We ran PBE+D3(BJ) on trigonal TiMoS2Se2 (P3m1) ([1-100] axis strained uniaxially by -1.5%) and found that its volume is 19 Å³ per atom.
When tetragonal Sr3HfZrO7 (I4mm) is calculated with DFT (PBEsol), the volume is 15 Å³ per atom.
When ZrTi3Si4 (Cmc21) is calculated with DFT (PBEsol), the volume is 15 Å³ per atom.
In experiments on Ti (Im-3m), the volume is 17.68 Å³/atom (298 K, diffraction). When bcc titanium is calculated with WC, the volume is 17 Å³ per atom.
We ran MACE-MPA-0+D3(BJ) (machine-learned potential) on orthorhombic LaPb2NbO6 (Amm2) (+1.5% equibiaxial strain in (001)) and found that its volume is 18 Å³ per atom.
We ran rigid-ion Morse (force field) on tetragonal Sr2ZrTiO6 (I4/m) ([001] axis strained uniaxially by +1%) and found that its volume is 13 Å³ per atom.
We ran MACE-MPA-0 (machine-learned potential) on tetragonal ordered InP0.5As0.5 (P-4m2) and found that its volume is 28 Å³ per atom.
We ran rigid-ion Morse (force field) on Sr2ZrSnO6 (I4/m) and found that its volume is 14 Å³ per atom.
When tetragonal Al4As3PO16 (I-4) ([001] axis strained uniaxially by +1.5%) is calculated with PET-MAD-S 1.6 (machine-learned potential), the volume is 16 Å³ per atom.
When trigonal SnPtS3Se (P3m1) is calculated with vdW-DF-C09, the volume is 21 Å³ per atom.
When Sc2InAlO6 (R3) is calculated with r2SCAN meta-GGA, the volume is 11 Å³ per atom.
We ran DFT (PBEsol) on wurtzite BeTe (P63mc) and found that its volume is 22 Å³ per atom.
Experiment gives ScP (Fm-3m) at ambient pressure a volume of 18.74 Å³/atom (diffraction). When NaCl-type scandium monophosphide (external pressure of 4 GPa) is calculated with DFT (PBEsol), the volume is 17 Å³ per atom.
We ran revPBE on NiH (Fm-3m) and found that its volume is 7 Å³ per atom.
When trigonal Bi3TeSe2 (P-3m1) (-1.5% equibiaxial strain in (0001)) is calculated with PBE+D3(BJ), the volume is 30 Å³ per atom.
In the lab, MoTe2 (P63/mmc) shows a volume of 24.96 Å³/atom (diffraction). We ran r2SCAN+D3(BJ) on monoclinic molybdenum(IV) telluride and found that its volume is 26 Å³ per atom.